DFT results

compound	symmetry	case	experiment	method	remark	n	birefringence
α-stannous sulfide	Pnma	lattice parameters and atomic positions from r2SCAN+rVV10	SnS (Pnma): refractive index = 3.6 (single crystal, doped, infrared reflectivity)	r2SCAN+rVV10 with independent particles and r2SCAN+rVV10's gap	at long wavelengths	3.59	0.212